Formula  Symmetry  System  Functional  Remark  Result  expt.
CsK2Sb  Fm-3m  -  DFT-r2SCAN  -  computed band gap 1.6 eV  band gap 1.0 eV (cubic, AlCu2Mn type, p-type)
Y4Se3SCl4  Fmm2  -  rVV10  doubtful  electron effective mass 0.68 m_e  -
Cl6 In2 Pb1 Sr1  R3, no. 146  -  DFT-HSE06  -  computed smallest direct gap 4.358 eV  -
In1 N5 Sc4  I4/m, no. 87  -  PET-OMat-S (machine-learned potential)  -  formation energy -1.5 eV/atom  -
As4 Ga2 Si1 Zn1  I-42m, no. 121  +1% biaxial strain in the (100) plane  DFT-HSE06  -  volume 23 Å³/atom  -
Cl1 F1 Rb1  I4/mmm, no. 139  on the lattice of KClF  DFT-HSE06  -  computed smallest direct gap 4.891 eV  -
InAl3Sb4  I-42m  -  rSCAN  doubtful: it includes the strain energy of another functional's geometry  formation energy -0.3 eV/atom  -
Cs3 Li3 Sb2  R-3m, no. 166  -  r2SCAN+D3(BJ)-ATM  doubtful  hole mass (harmonic mean over directions) 1.408 m_e  -
Hg3PClI2  Pm  -  DFT-PBEsol  -  volume 32 Å³/atom  -
CdZn2In2O6  R3m  at 2.5 GPa  DFT-HSE06  -  computed smallest direct gap 2.102 eV  -
Ag1 Cd5 Pd2  Cmmm, no. 65  -  DFT (LDA)  -  density of states within about 0.2 eV of the Fermi level 0.292 states/eV per atom  -
Al3 As3 In4 P4  R3m, no. 160  -  HSEsol+SOC  -  computed smallest direct gap 1.344 eV  -
C1 In1 Nb2  R-3m, no. 166  -  MACE-MPA-0 (machine-learned potential)  -  volume 16 Å³/atom  -
Ge1 La1 P1 Ru2  I4mm, no. 107  on the lattice of SrRu2GeP  DFT-r2SCAN  -  resistivity times mean free path, ρλ (along c) 11.61 10⁻¹⁶ Ω m²  -
Ga1 Li2 Rh1  F-43m, no. 216  -  DFT (LDA)  -  density of states within about 0.2 eV of the Fermi level 0.332 states/eV per atom; mean Fermi velocity 7.686 10⁵ m/s  -
Na2O  Pnma  -  DFT-r2SCAN  -  density 2.676 g/cm³; mean distance to the nearest neighbour 2.333 Å; lattice constant a 6.014 Å; lattice constant b 3.656 Å; lattice constant c 6.996 Å; mean distance from the Na site to its first shell of neighbours 2.374 Å  Na2O (Fm-3m): density 2.36 g/cm³
Cd4 Hg2 S1 Se4 Te1  Cm, no. 8  -  DFT-r2SCAN  doubtful: the gap is so narrow that the bands may be inverted  electron effective mass 0.05 m_e  -
O12 Si2 Y5  C2/m, no. 12  -  MACE-MPA-0 (machine-learned potential)  -  formation energy -3.4 eV/atom  -
K3 Na2 Rb1 Sb2  P3m1, no. 156  -  DFT-r2SCAN  without LO-TO splitting  highest zone-center phonon 151 cm-1  -
TaW3Se7Te  P3m1  -  r2SCAN+D3(BJ)  -  density 9.125 g/cm³; mean distance to the nearest neighbour 2.561 Å; lattice constant a 3.364 Å; lattice constant c 26.23 Å; mean distance from the Ta site to its 6 nearest neighbours 2.572 Å  -
Cd1 Sr4  Pm-3m, no. 221  -  DFT-r2SCAN  -  computed band gap 0.0 eV  -
Ge6 Si1 Sn1  P3m1, no. 156  at 1 GPa  PET-MAD-S 1.6 (machine-learned potential)  -  volume 24 Å³/atom  -
Co2 W1  Fd-3m, no. 227  -  DFT-HSE06  -  volume 13 Å³/atom  -
Ta2WRh  Fm-3m  -  DFT-r2SCAN  -  volume 16 Å³/atom  -
Au1 Li1 Pd6 Pt4  I4/mmm, no. 139  -  DFT-PBEsol  without LO-TO splitting  highest zone-center phonon 344 cm-1  -
Hf1 S3  P2_1/m, no. 11  +5.4% shear strain between [100] and [010]  r2SCANh  -  computed smallest direct gap 1.809 eV  Hf1 S3 (monoclinic ZrSe3-type, P21/m): smallest direct gap 2.3 eV (nanostructure, UV-vis-NIR absorption)
Al1 Ru4 Sn3  Im-3m, no. 229  -  DFT-PBEsol  -  bulk modulus 204 GPa  -
YAlTe3  P21/m  -  DFT-PBEsol  -  elastic Debye temperature 136.9 K  -
Ag6 As2 O6 S1 Se1  R3, no. 146  -  MN12-SX  -  computed band gap 1.5 eV  -
Ag1 Co1 Mg2  P4/mmm, no. 123  -  DFT-r2SCAN  doubtful: a missing or small moment may come from starting with too little spin, or none  density of states within about 0.2 eV of the Fermi level 0.441 states/eV per atom; mean Fermi velocity 4.960 10⁵ m/s; shear modulus (Hill average) 45.69 GPa; Young's modulus (Hill average) 116.5 GPa; elastic constant C11 135.7 GPa; elastic constant C12 62.63 GPa  -
rock-salt GaTe  Fm-3m, no. 225  -3% uniaxial strain along [111]  DFT-r2SCAN  -  density of states within about 0.2 eV of the Fermi level 0.392 states/eV per atom; mean Fermi velocity 11.35 10⁵ m/s; energy relative to the unstrained cell 3.878 meV/atom; uniaxial stress, positive in tension -1.853 GPa  -
Al1 Mo2 Rh1  I4/mmm, no. 139  -  DFT-HSE06  without LO-TO splitting  highest zone-center phonon 336 cm-1  -